First-principles data

At the DFT (r2SCAN) level, a (110)-oriented tetragonal intermetallic Ti4Ga5Sn surface (space group P4/m) (17.9 Å film) shows an electron work function of 3.65 eV.
According to r2SCAN+D3(BJ), a (110)-oriented orthorhombic Li2SiO3 surface (space group Cmc2_1) (9.3 Å film) (remark: doubtful: it includes the strain energy of another functional's geometry) has a specific surface energy of 1.29 J/m².
According to SCAN+rVV10, monoclinic MgAs4 (magnesium arsenide) (space group P2_1/c) (remark: doubtful: it includes the strain energy of another functional's geometry) has a formation energy per atom of -0.28 eV atom⁻¹. In the lab, MgAs4 (P41212) shows a formation enthalpy of -126 kJ/mol, or -0.261 eV/atom (298 K).
At the hybrid DFT (HSE06) level, a (10-10)-oriented surface of hexagonal YAuSi (yttrium gold silicide) (space group P-62m) (18.0 Å film) shows a DOS near E_F (about ±0.2 eV) of 0.168 states/eV per atom.
According to hybrid DFT (HSE06), rhombohedral intermetallic FePd3 (space group R-3m) (remark: doubtful: the cells may be in different spin or electronic states, so their differences needn't come from the stated change) has a DOS near E_F (about ±0.2 eV) of 0.462 states/eV per atom, a spin polarization P close to the Fermi level of -55.24 % and a largest local spin magnetic moment μ_spin of 3.549 Bohr magnetons. When FePd3 (Pm-3m) is measured, the ordered moment is 3 μB (for Fe, neutron diffraction).
At the DFT (r2SCAN) level, the (10-10) surface of Mg3Y3PtSi2 (space group P-62m) (6.2 Å film) shows a DOS near E_F (about ±0.2 eV) of 0.402 states/eV per atom.
According to DFT-PBEsol, CoAlO4 (space group Cmmm) has a theoretical energy band gap of 0.00 eV.
At the r2SCAN+rVV10 level, ZrTiCoNiGe2 (space group Pm) shows a formation energy per atom of -0.69 eV atom⁻¹.
At the PBEsol+DMFT level, a (11-20)-oriented surface of trigonal KLiRhF6 (potassium lithium rhodium fluoride) (space group P312) (7.8 Å film) shows a largest local d moment surviving at long times in the paramagnet of 0.919 Bohr magnetons and a largest instantaneous d-shell magnetic moment of 1.357 Bohr magnetons.
According to HISS, monoclinic intermetallic Hf3ZnGa3 (space group C2/m) has a DOS near E_F (about ±0.4 eV) of 0.345 states/eV per atom.
At the DFT (LDA) level, a (110)-oriented monoclinic intermetallic Pd2NiAu3Sn6 surface (space group C2/m) (12.1 Å film) shows a DOS near E_F (about ±0.2 eV) of 0.520 states/eV per atom.
According to SevenNet-l3i5 (machine-learned potential), neutral V_Y in cubic intermetallic Y4PdGa12 (space group Im-3m) (34-atom cell, from the pure elements) has a defect formation energy of 2.73 eV.